First-principles data

compound, symmetry, case, method, remark, result, expt.
Ba2MnFeO6, P4/mmm, -, DFT (PBEsol), -, cell length a 3.887 Å; c 7.773 Å; ρ 6.808 g/cm^3; avg. NN distance rNN 2.100 Å, -
Al5GaAs4Sb2, "P1, triclinic", -2% biaxial strain parallel to (100), DFT (PBE), -, cell length a 7.254 Å; unit cell dimension b 7.080 Å; c 7.080 Å; ρ 4.148 g/cm^3; avg. NN distance rNN 2.500 Å; shortest As–neighbor distance in the first coordination shell 2.472 Å, -
Nb7V, P2/m, +1.6% uniaxial strain along [010], DFT (PBEsol), -, cell length a 2.799 Å; unit cell dimension b 9.242 Å; c 5.342 Å; ρ 8.570 g/cm^3; avg. NN distance rNN 2.756 Å; shortest Nb–neighbor distance in the first coordination shell 2.743 Å, -
BaSrTiSnO6, Pmmm, -, DFT (PBEsol), -, cell length a 4.026 Å; unit cell dimension b 5.661 Å; c 5.684 Å; ρ 6.250 g/cm^3; avg. NN distance rNN 2.145 Å, -
Ga2AlN3, "Cmc2_1, orthorhombic", -2.4% biaxial strain parallel to (001), DFT (PBEsol), -, cell length a 3.082 Å; unit cell dimension b 16.00 Å; c 5.188 Å; ρ 5.411 g/cm^3; avg. NN distance rNN 1.885 Å; shortest Al–neighbor distance in the first coordination shell 1.860 Å, -
AlB4N5, Cm, at 8 GPa, rev-vdW-DF2, -, cell length a 9.524 Å; unit cell dimension b 2.587 Å; c 8.047 Å; ρ 2.834 g/cm^3; avg. NN distance rNN 1.462 Å; shortest Al–neighbor distance in the first coordination shell 1.724 Å, -
ordered InP0.75As0.25, "R3m, rhombohedral", +2% biaxial strain parallel to (0001), DFT (PBEsol), -, cell length a 4.278 Å; c 40.61 Å; ρ 4.854 g/cm^3; avg. NN distance rNN 2.566 Å; shortest As–neighbor distance in the first coordination shell 2.627 Å; longest As–neighbour distance in the first coordination sphere 2.635 Å, -
Ta3FeS6, "P6_322, hexagonal", -, DFT (PBEsol), -, cell length a 5.662 Å; c 11.44 Å; ρ 8.276 g/cm^3; avg. NN distance rNN 2.322 Å; shortest Ta–neighbor distance in the first coordination shell 2.441 Å; longest Ta–neighbour distance in the first coordination sphere 2.475 Å, "a = 5.739, c = 12.289 Å (ordered 2s-NbS2 superstructure, X-ray powder diffraction)"
monoclinic Rb2MoO4, -, -, DFT (PBEsol), -, cell length a 12.74 Å; unit cell dimension b 6.205 Å; c 7.804 Å; ρ 3.954 g/cm^3; avg. NN distance rNN 2.071 Å; β angle of the conventional unit cell 115.7 °, density = 3.85 g/cm³
Ti5NbN6, "C2/m, monoclinic", -3% biaxial strain parallel to (001), DFT (PBEsol), -, cell length a 9.638 Å; unit cell dimension b 2.905 Å; c 8.509 Å; ρ 6.316 g/cm^3; avg. NN distance rNN 2.061 Å; shortest Nb–neighbor distance in the first coordination shell 2.134 Å, -
NaMnAs, "P4/nmm, tetragonal", -, DFT (PBEsol), -, cell length a 4.029 Å; c 7.032 Å; ρ 4.448 g/cm^3; avg. NN distance rNN 2.664 Å, "a = 4.199 Å (powder, 14 K, neutron diffraction), density = 4.09 g/cm³ (Cu2Sb type, measured density)"
Ni3Cu3Sn2, "Pm, monoclinic", -, DFT (PBE), -, cell length a 4.559 Å; unit cell dimension b 4.346 Å; c 5.526 Å; ρ 9.164 g/cm^3; avg. NN distance rNN 2.586 Å; β angle of the conventional unit cell 90.10 °, -
CaMn2As2O8, "R-3, rhombohedral", -, PBE+U, -, cell length a 5.336 Å; c 19.13 Å, -
TiSi7C8, "P3m1, trigonal", -, DFT-LDA, -, cell length a 3.083 Å; c 20.37 Å; ρ 3.372 g/cm^3; avg. NN distance rNN 1.886 Å; shortest Ti–neighbor distance in the first coordination shell 1.963 Å; longest Ti–neighbour distance in the first coordination sphere 2.043 Å, -
InGa4AlN6, "Cm, monoclinic", -, DFT (PBEsol), -, cell length a 11.90 Å; unit cell dimension b 3.221 Å; c 7.688 Å; ρ 5.898 g/cm^3; avg. NN distance rNN 1.941 Å; β angle of the conventional unit cell 105.3 °, -
NaCuH2Se2, Pccm, -, DFT (PBE), doubtful, cell length a 5.580 Å, -